DFT results

Q: What does r2SCAN+rVV10 give for Cd3SnSe4 [P4/mmm]?
A: The density of states N(E) averaged over approximately EF ± 0.4 eV is 0.137 states/eV per atom.

Task: estimate the r²SCAN result for Hf4CN3 [P-3m1].
Answer: density of states N(E) averaged over approximately EF ± 0.2 eV 0.227 states/eV per atom

Task: estimate the r²SCAN result for Ca substituting for Ru in layered perovskite Sr2RuO4 [I4/mmm] (1 in 5) (remark: doubtful: the average over energy may be far from the value at the Fermi level itself, and can even change the other way).
Answer: density of states N(E) averaged over approximately EF ± 0.4 eV 0.443 states/eV per atom

Task: estimate the r2SCAN+rVV10 result for Na_Pd in B2 MnPd (1/16 substitution).
Answer: density of states N(E) averaged over approximately EF ± 0.4 eV 0.486 states/eV per atom and cell spin magnetic moment 0.000 μB

Q: What does BEEF-vdW give for Hf₄Mn₂Fe₃Co₃ [P1̄] (remark: doubtful: it includes the strain energy of another functional's geometry)?
A: The mixing energy relative to Hf₂MnCo₃ and Hf₂MnFe₃ in the R3̄m structure is 20.10 meV per atom.

Q: What does PET-OMat-S+D3(BJ) (machine-learned potential) give for Na3HoCl6 [P21/c]?
A: The cell volume per atom is 24.3 Å^3/atom.
Experimentally, it has a volume of 25.39 Å³/atom (293 K, diffraction).

Q: What does MGGAC give for a neutral Ge vacancy in Ti6IrGe2 [P-62m] (27-atom cell)?
A: The density of states N(E) averaged over approximately EF ± 0.4 eV is 1.054 states/eV per atom.

Q: What does r²SCAN give for the HfAu₅(010) surface [Cmmm] (18.1-Å-thick slab)?
A: The surface energy γ is 1.01 J/m^2.

Q: What does HSE give for La substituting for V (site 3 of 3) in V5S8 [C2/m] (1 in 10) (remark: doubtful: the cells may be in different spin or electronic states, so their differences needn't come from the stated change)?
A: The substitution energy E_sub is -2.80 eV.

Task: estimate the r²SCAN result for LaPt₄Pd [P6/mmm].
Answer: heat of formation -0.80 eV atom⁻¹

Q: What does HISS give for the Zr₂GaC(112̄0) surface [R3m] (8.2-Å-thick slab) (remark: doubtful: it includes the strain energy of another functional's geometry)?
A: The surface energy γ is 2.12 J/m^2.

Q: What does DFT-LDA give for Ni_Co in UCo₂Ge₂ [I4/mmm] (1/10 substitution) (remark: doubtful: it includes the strain energy of another functional's geometry)?
A: The substitution energy E_sub is -0.03 eV.

Q: What does SevenNet-l3i5 (machine-learned potential) give for Na₄MgSiGeSe₆ [P1]?
A: The cell volume per atom is 24.8 Å^3/atom.

Task: estimate the TPSS result for Ru_P⁰ in Ru₃P₂ [P3̄m1] (30-atom supercell).
Answer: density of states N(E) averaged over approximately EF ± 0.4 eV 0.580 states/eV per atom

Task: estimate the HISS result for a free-standing 2D crystal of ordered MoSe₀.₅Te₁.₅ [Cm] (1 ML) (remark: doubtful).
Answer: IP 5.60 eV

Task: estimate the r²SCAN result for ordered LaCuAl₀.₅Ga₂.₅ [Amm2].
Answer: volumetric mass density 6.766 g/cm³, mean NN distance 2.588 angstrom, a-axis lattice constant 6.074 angstrom, lattice parameter b 6.070 angstrom, cell parameter along the c axis 10.39 angstrom and Ga–neighbour distance averaged over the 4 closest atoms 2.570 angstrom

Q: What does r²SCAN give for the scheelite-type sodium perrhenate(001) surface (11.5-Å-thick slab)?
A: The IP is 8.41 eV.

Q: What does vdW-DF-cx give for Ca₂Pt₃Zn [R3̄m]?
A: The density of states N(E) averaged over approximately EF ± 0.4 eV is 0.354 states/eV per atom.

Task: estimate the GGA-PBEsol result for the (11-20) surface of Cd3Zn2S2Se3 [R3m] (4.1 Å film).
Answer: calculated smallest direct gap 2.164 eV

Q: What does r²SCAN give for Sn_Al (site 4 of 6) in Al₃As₂Sb [P1] (1/12 substitution)?
A: The substitution energy E_sub is 1.63 eV.

Task: estimate the HSE result for Sc3AuIn2 [P4/mmm].
Answer: calculated band gap 0.00 eV

Q: What does GGA-PBEsol give for V_F⁰ (site 3 of 3) in ZnInF₅ [C2/c] (28-atom supercell) (remark: doubtful: the moment doesn't fit the electron count, so bands are partly filled on this k-mesh)?
A: The calculated largest eigenvalue gap in the neighborhood of the Fermi level is 2.164 eV and the calculated HOMO-LUMO gap is 0.000 eV.

Q: What does SOGGA give for V_Ni⁰ (13-fold site) in Ni₆Zn₂Ge [P6̄2m] (27-atom supercell, referenced to the pure elements) (remark: doubtful: it includes the strain energy of another functional's geometry)?
A: The formation energy is 1.51 eV.

Q: What does GGA-PBEsol give for the Np₂Rh₂In(100) surface [P4/mbm] (7.5-Å-thick slab)?
A: The mean NN distance is 2.715 angstrom, the extent of the slab's atomic coordinates along the surface normal is 5.947 angstrom and the smallest interatomic separation is 2.675 angstrom.

Task: estimate the HISS result for the SrPtTeO₆(112̄0) surface [P312] (7.9-Å-thick slab).
Answer: calculated smallest direct gap 2.852 eV

Task: estimate the HISS result for the (010) surface of TiVO4 [P21/m] (7.3 Å film) (remark: doubtful: it includes the strain energy of another functional's geometry).
Answer: surface energy γ 0.62 J/m^2

Q: What does r2SCAN+D3(BJ) give for Rh_Si (site 2 of 2) in silicon diselenide [P2₁/c] (1/8 substitution)?
A: The substitution energy E_sub is 1.92 eV.

Q: What does GGA-PBEsol give for Na₆Np₂O₇N [Cm] (intermediate pair)?
A: The closest separation of the N atom pair is 3.304 angstrom.

Task: estimate the r²SCAN result for a neutral Hg vacancy (site 2 of 2) in CdHg2Zn3Se6 [Pmm2] (24-atom cell).
Answer: calculated largest eigenvalue gap in the neighborhood of the Fermi level 0.887 eV and calculated HOMO-LUMO gap 0.000 eV

Q: What does HSE give for the lanthanum antimonide(110) surface [P4/mmm] (11.7-Å-thick slab) (remark: doubtful)?
A: The vacuum work function is 3.50 eV.

Q: What does r²SCAN give for C_N (3-fold site) in KH₈N₃ [C222₁] (1/18 substitution) (remark: doubtful)?
A: The highest spin moment of any atom is 0.216 μB.

Task: estimate the B3LYP result for Ta substituting for Hf (site 4 of 4) in Hf2S3Se [P3m1] (1 in 12).
Answer: calculated largest eigenvalue gap in the neighborhood of the Fermi level 0.607 eV and calculated HOMO-LUMO gap 0.000 eV